Simulation summary

hexagonal Cu1 S3 Se1 Te1 Y3 [P-6, #174] by DFT (PBE) -> calculated band gap 1.7 eV
MgHfO3 [P4mm] by MACE-MPA-0+D3(BJ) (machine-learned potential) (remark: doubtful: the cell is unstable against strain in DFT) -> elastic constant C11 222.1 GPa, elastic constant C12 39.64 GPa, elastic constant C13 83.82 GPa, elastic constant C33 78.21 GPa, elastic constant C44 -14.69 GPa
GeSi3C [Cm], +3% biaxial strain in the (001) plane by GFN1-xTB (tight binding) -> calculated band gap 0.0 eV
orthorhombic O6 Pb2 Sn1 Zr1 [Amm2, #38] by DFT (PBE) -> mean electron mass 0.46 m_e
monoclinic Cd2 O7 V2 [C2/m, #12], -1.2% (001) biaxial strain by DFT (r2SCAN) -> hole mass (harmonic mean over directions) 2.105 m_e, energy relative to the unstrained cell 1.275 meV/atom, mean in-plane stress, positive in tension -1.066 GPa
Nb4WSi [P4/mcc] by MACE-MPA-0 (machine-learned potential) -> bulk modulus 173 GPa
tetragonal Bi1 O6 Pb2 Ta1 [P4/mmm, #123] by PBEsol+U -> density of states at the Fermi level 0.194 states/eV per atom
orthorhombic Al3 In1 P4 [Amm2, #38], fixed InAl$_{3}$As$_{4}$ cell by r²SCAN+rVV10 -> calculated band gap 1.8 eV
SrCuPt [Imma] by SevenNet-0 (machine-learned potential) -> volume 20 Å³/atom
trigonal Co1 Fe1 Mn1 [P3m1, #156] by MEAM (force field) -> elastic constant C44 45.11 GPa, Poisson's ratio (Hill average) 0.356, longitudinal speed of sound in a polycrystal 5.567 km/s, transverse speed of sound in a polycrystal 2.630 km/s, elastic Debye temperature 388.5 K
Na2MgSiO4 [C2221] by DFT (LDA) (remark: doubtful: it includes the strain energy of another functional's geometry) -> energy of formation -2.8 eV/atom
rhombohedral Ga1 Te1 [R3m, #160] by PBE+D3(BJ) -> volume 30 Å³/atom; vs observed: Ga1 Te1 (C2/m): volume 29.94 Å³/atom (diffraction)